DFT results

Fe2PtPd3Ni2 in Pmm2, -0.8% biaxial strain in the (001) plane; GGA-PBEsol; V/N: 12.9 Å³/atom
monoclinic Cs4PdNiSb4 in No. 12; PET-OMat-S (machine-learned potential); V/N: 39.9 Å³/atom
orthorhombic HfSi5C4Ge2 in No. 25, under biaxial strain of -0.8% in the (100) plane; GGA-PBE; V/N: 14.3 Å³/atom
monoclinic InAl3NAs3 in No. 8, under biaxial strain of +2% in the (001) plane; CHGNet 0.3.0 (machine-learned potential); V/N: 21.4 Å³/atom
trigonal Ru4Ir in No. 164, uniaxial strain ε = -0.5% along [0001]; CHGNet 0.3.0 (machine-learned potential); V/N: 14.1 Å³/atom
tetragonal VN in No. 129, at 2 GPa; SevenNet-l3i5 (machine-learned potential); V/N: 8.6 Å³/atom; vs measured: VN (Fm-3m) at ambient pressure: volume = 8.82 Å³/atom (293 K, diffraction)
rhombohedral ScInO3 in No. 161, under biaxial strain of +0.5% in the (10-10) plane; r2SCAN meta-GGA; V/N: 12.3 Å³/atom
L12 Ni3Mn, under biaxial strain of -0.5% in the (111) plane; GGA-PBEsol; V/N: 10.7 Å³/atom; vs measured: unstrained Ni3Mn (Pm-3m): volume = 11.60 Å³/atom (diffraction)
rhombohedral CdZnTi2O6 in No. 146, under biaxial strain of -1% in the (0001) plane; GGA-PBEsol; V/N: 10.8 Å³/atom
tetragonal ordered Ga0.6Al0.4N in No. 119; GGA-PBE; V/N: 11.3 Å³/atom
HfTi5Si6 in Pmmm; r2SCAN meta-GGA; V/N: 14.9 Å³/atom
tetragonal V2CN in No. 123; PET-OMat-S (machine-learned potential); V/N: 8.9 Å³/atom